First-principles data

| crystal | space group | case | experimental value | method | remark | volume [Å³/atom] |
|---|---|---|---|---|---|---|
| rhombohedral AgCuAl₂ | R3m, rhombohedral | (112̄0) plane strained biaxially by +1% | - | DFT-PBE | - | 15.8 |
| monoclinic Cd₄SSe₃ | Cm, monoclinic | - | - | AM05 | - | 27.7 |
| orthorhombic GeSi₃ | Pmn2₁, orthorhombic | (001) plane strained biaxially by -1.5% | - | Tersoff (force field) | - | 20.3 |
| hexagonal Ni₄GeSn | P6̄m2, hexagonal | under 5 GPa | - | PET-OMAD-S (machine-learned potential) | - | 12.1 |
| hexagonal MgS | P6₃mc, hexagonal | - | MgS (Fm-3m): volume = 17.61 Å³/atom (diffraction) | DFT (LDA) | - | 21.9 |
| orthorhombic Ga₇AlSb₈ | Pmm2, orthorhombic | - | - | DFT (LDA) | - | 27.9 |
| Pt2Si | I4/mmm | +2.4% biaxial strain in the (110) plane | unstrained Pt2Si (I4/mmm): volume = 15.49 Å³/atom (diffraction) | MACE-MPA-0 (machine-learned potential) | doubtful | 16.0 |
| rhombohedral In₂Ga₃As₅ | R3m, rhombohedral | - | - | DFT-PBEsol | - | 24.9 |
| triclinic PtSSe | P1, triclinic | - | - | PBE+D3(BJ) | - | 18.5 |
| cubic InCd₃ | Pm3̄m, cubic | - | - | PET-OMat-S (machine-learned potential) | - | 24.2 |
| orthorhombic BaBC₇ | Amm2, orthorhombic | - | - | DFT-PBEsol | - | 13.0 |
| Eu4GeSiS8 | Pmc21 | - | - | PBE+U | - | 25.1 |